First-principles data

Compound & Space group & observed & Functional & Remark & Cell volume per atom [Å^3/atom] \\
\hline
CsNaCuP & P21/m & - & r²SCAN & - & 28.6 \\
monoclinic AlAuS$_{2}$ & #13 & - & r²SCAN & - & 18.8 \\
monoclinic CoMn$_{2}$O$_{6}$ & #12 & - & rVV10 & not the ground state & 10.5 \\
tetragonal SnAg$_{2}$BeS$_{4}$ & #82 & - & PET-MAD-S 1.6 (machine-learned potential) & - & 21.3 \\
rhombohedral Ru$_{3}$CoGeSi$_{3}$ & #146 & - & MACE-MPA-0 (machine-learned potential) & - & 13.0 \\
BaZnInGa2 & Imm2 & - & GGA-PBEsol & - & 23.0 \\
tetragonal Ni$_{2}$RhSc$_{3}$ & #123 & - & r2SCAN+rVV10 & - & 15.8 \\
Heusler AlNi$_{2}$Ti & - & - & GGA-PBEsol & - & 12.4 \\
orthorhombic Al$_{4}$Co$_{6}$WTi & #47 & - & PET-OMat-S (machine-learned potential) & - & 12.3 \\
triclinic Ni$_{4}$Ca$_{7}$Sr & #1 & - & r²SCAN & - & 29.9 \\
InAl2As2Sb & I-4m2 & - & r2SCAN+D4+SOC & - & 26.5 \\
HfAg4Zn5 & P4/mmm & - & GGA-PBEsol & - & 15.6 \\
Ca2Pt2Ge & Fdd2 & - & r²SCAN & - & 21.4 \\
SrCo2Sb2 & I4/mmm & - & r2SCAN+rVV10 & - & 20.8 \\
monoclinic TiHf$_{3}$Sc$_{6}$N$_{8}$ & #8 & - & HSE & - & 12.6 \\
Zn2SiO4 & I-42d & Zn2SiO4 (R-3): volume = 12.46 Å³/atom (diffraction) & SevenNet-0 (machine-learned potential) & - & 11.8 \\